DFT results

HSE gives Cu2AlInSe4 [I-4] a theoretical electronic band gap of 1.48 eV.

DFT-LDA predicts that Cd2GeSiAs4 [No. 82] has a c33 of 89.21 GPa, a c44 of 44.81 GPa, a polycrystalline Poisson's ratio ν (Hill average) of 0.289, a longitudinal sound velocity vl (polycrystalline) of 4.533 km s⁻¹, a S-wave velocity of the polycrystalline material of 2.469 km s⁻¹ and a Debye temperature from elastic constants of 285.2 K.

GGA-PBEsol gives MnPt5 [No. 65] (remark: without LO-TO splitting) a maximum zone-center phonon frequency (no LO-TO splitting) of 219 cm⁻¹.

BLYP gives Ta2Ga [I4/mmm] (remark: doubtful: it includes the strain energy of another functional's geometry) an enthalpy of formation of 0.00 eV/atom.

GGA-PBEsol gives Fr2PIBr4 [No. 107] an enthalpy of formation of -1.15 eV/atom.

HSE gives AlB2-type scandium diboride ((0001) plane strained biaxially by -1.6%) (remark: without LO-TO splitting) a maximum zone-center phonon frequency (no LO-TO splitting) of 877 cm⁻¹.

r²SCAN gives GeSi7 [No. 160] a cell volume per atom of 20.4 Å³/atom.

r²SCAN predicts that CaHfPt2Sn [I-4m2] has an electronic density of states near the Fermi level (within about 0.2 eV) of 0.587 states/eV per atom.

r²SCAN gives BaMg2Cu2 [No. 139] (under uniaxial strain of -1.5% in the [001] direction) a cell volume per atom of 23.5 Å³/atom.

PET-OMat-S (machine-learned potential) gives D019 Fe3Sn (under uniaxial strain of +0.5% in the [1-100] direction) a ΔE vs. the undeformed cell of 0.159 meV per atom and a uniaxial stress (tension positive) of 0.767 GPa.

r²SCAN predicts that GaAl3N4 [No. 38] ((001)-plane biaxial strain: -1.5%, cell clamped out of plane) has a mean distance to the closest neighbouring atom of 1.875 Å, a min. Ga–1NN distance of 1.918 Å and a longest Ga–X distance (X = first-shell neighbor) of 1.929 Å.

r²SCAN predicts that CuIn3As2Se2 [No. 115] (remark: without LO-TO splitting) has a maximum zone-center phonon frequency (no LO-TO splitting) of 227 cm⁻¹.

r²SCAN predicts that Ag4Li2InGa [No. 123] (remark: without LO-TO splitting) has a maximum zone-center phonon frequency (no LO-TO splitting) of 339 cm⁻¹.

GGA-PBEsol gives VW2 [No. 139] a cell volume per atom of 14.7 Å³/atom.

r²SCAN predicts that Ta3Pd [No. 223] has a dimensionless electron–phonon coupling λel-ph of 1.130 and a mean free path of electrons at 300 K of 2.110 nm.

PBEsol+DMFT gives ScRhPtIn [I-4m2] a largest local d moment surviving at long times in the paramagnet of 0.028 Bohr magnetons, a largest equal-time local magnetic moment of any d shell of 1.161 Bohr magnetons and a QP mass enhancement of 1.034.

MS0 gives BaCu2Al [No. 194] a cell volume per atom of 22.8 Å³/atom.

OFR2 predicts that LiO4Cl [No. 121] has an electron effective mass m* of 0.71 m_0.

HSE predicts that InAl4As2Sb3 [No. 8] (under uniaxial strain of +1% in the [010] direction) has a lowest zone-center optical phonon frequency (negative if imaginary) of 47.34 cm⁻¹.

rSCAN gives AgAuIn2 [P-3m1] a cell volume per atom of 22.7 Å³/atom.

HSE predicts that scheelite scandium vanadate ((001) plane strained biaxially by -1.5%) has a theoretical Eg (direct) of 4.169 eV, a ΔE vs. the undeformed cell of 5.319 meV per atom and an average in-plane stress (tensile positive) of -5.618 GPa. As measured, unstrained ScVO4 (I41/amd) has an optical gap of 3.49 eV (77 K, lowest band of the luminescence excitation spectrum).

GGA-PBEsol gives La2Ga2O2Se3S [No. 26] a S-wave velocity of the polycrystalline material of 2.461 km s⁻¹ and a Debye temperature from elastic constants of 304.4 K.

HSE predicts that Y2IrNi3 [No. 166] has an enthalpy of formation of -0.51 eV/atom.

r²SCAN gives Zr4Si2CN [P-3m1] a crystallographic density Dx of 5.858 g/cm3, a mean distance to the closest neighbouring atom of 2.426 Å, a lattice parameter along the a axis of 3.293 Å, a cell length c of 13.49 Å and an average of the 3 shortest interatomic distances from the Zr site of 2.294 Å.